{"formula": "K2MgSiTe4", "sg": "I-4", "xc": "HSE06 hybrid DFT", "volume [Å³/atom]": 37.2}
{"formula": "AgNi2AlO4", "sg": "I-42m", "xc": "SevenNet-l3i5 (machine-learned potential)", "volume [Å³/atom]": 12.6}
{"formula": "Hg4Be3Se2Te5", "sg": "R3m", "xc": "PET-OMat-S (machine-learned potential)", "volume [Å³/atom]": 28.8}
{"formula": "alpha-manganese selenide", "xc": "TPSS", "remark": "not the ground state", "volume [Å³/atom]": 19.6, "expt.": "volume = 20.66 Å³/atom (diffraction)"}
{"formula": "Ga5P4Sb", "sg": "I-4m2", "xc": "GFN1-xTB (tight binding)", "volume [Å³/atom]": 23.7}
{"formula": "Ga6P3SbAs2", "sg": "Cm", "xc": "r2SCAN+D3(BJ)-ATM", "volume [Å³/atom]": 22.1}
{"formula": "Sr4Ti3O10", "sg": "I4/mmm", "xc": "DFT (PBEsol)", "volume [Å³/atom]": 12.4}
{"formula": "potassium indium tungstate", "sg": "P-3m1", "xc": "r2SCAN meta-GGA", "volume [Å³/atom]": 17.8, "expt.": "KInW2O8 (P-3c1): volume = 17.56 Å³/atom (diffraction)"}
{"formula": "Ag2ZnSnTe4", "sg": "I-4", "xc": "PET-OMat-S (machine-learned potential)", "volume [Å³/atom]": 33.1}
{"formula": "Cu2GeS2Te", "sg": "Imm2", "xc": "HSE06 hybrid DFT", "volume [Å³/atom]": 21.3}
{"formula": "CsRbK2Cl4", "sg": "P2/m", "xc": "PET-OMat-S+D3(BJ) (machine-learned potential)", "volume [Å³/atom]": 34.8}
{"formula": "gallium phosphide", "sg": "P6_3/mmc", "case": "external pressure of 2 GPa", "xc": "optB88-vdW", "volume [Å³/atom]": 17.4, "expt.": "GaP (F-43m) at ambient pressure: volume = 20.24 Å³/atom (diffraction)"}
{"formula": "Na3Cl2Br", "sg": "P-3m1", "xc": "HSE06 hybrid DFT", "volume [Å³/atom]": 23.9}
{"formula": "MgCuLa", "sg": "P-62m", "xc": "HSEsol+SOC", "volume [Å³/atom]": 24.4}
{"formula": "Bi2Rh", "sg": "C2/m", "xc": "HSE06 hybrid DFT", "volume [Å³/atom]": 24.5, "expt.": "Bi2Rh (P21/c): volume = 24.14 Å³/atom (diffraction)"}
{"formula": "chalcopyrite zinc germanium arsenide", "case": "uniaxially strained by -3% along [100]", "xc": "SevenNet-0 (machine-learned potential)", "volume [Å³/atom]": 23.4, "expt.": "unstrained ZnGeAs2 (I-42d): volume = 22.40 Å³/atom (diffraction)"}
{"formula": "GaPS2Se2", "sg": "P1", "xc": "DFT (PBEsol)", "volume [Å³/atom]": 23.8}
{"formula": "ZrTi3Si4", "sg": "Pm", "xc": "optB88-vdW", "volume [Å³/atom]": 15.7}
{"formula": "MgHg2ZnTe4", "sg": "P-4m2", "xc": "HISS", "volume [Å³/atom]": 32.7}
{"formula": "TlGa2Al3As6", "sg": "P3m1", "xc": "HSE06 hybrid DFT", "volume [Å³/atom]": 23.9}
{"formula": "TiMo3", "sg": "P4/nmm", "xc": "r2SCAN meta-GGA", "volume [Å³/atom]": 15.7}
{"formula": "InB4N3As2", "sg": "R3m", "xc": "vdW-DF2", "volume [Å³/atom]": 11.9}
{"formula": "Rb2ScInIBr5", "sg": "P1", "xc": "r2SCAN meta-GGA", "volume [Å³/atom]": 38.0}
{"formula": "Ti2Ge", "sg": "P4/nmm", "xc": "r2SCAN-L", "volume [Å³/atom]": 16.3}
{"formula": "Fe3In", "sg": "Pm-3m", "xc": "rSCAN", "volume [Å³/atom]": 13.8}
{"formula": "Y2AuPd", "sg": "Fm-3m", "xc": "r2SCAN meta-GGA", "volume [Å³/atom]": 22.3}
{"formula": "Ba2SrWO6", "sg": "Fm-3m", "xc": "r2SCAN+D3(BJ)-ATM", "volume [Å³/atom]": 15.8}
{"formula": "CrMo2Os6Si3", "sg": "Immm", "xc": "HSE06 hybrid DFT", "volume [Å³/atom]": 13.5}
{"formula": "GeSiS4", "sg": "I-4", "xc": "DFT-LDA", "volume [Å³/atom]": 21.4}
{"formula": "ZnAlBiTe", "sg": "R3m", "xc": "DFT-LDA", "volume [Å³/atom]": 29.4}
{"formula": "Ta2MoCu6Al3", "sg": "Cmmm", "xc": "DFT (PBEsol)", "volume [Å³/atom]": 13.4}
{"formula": "Al7P4Sb3", "sg": "R3m", "xc": "PET-OMAD-S (machine-learned potential)", "volume [Å³/atom]": 23.8}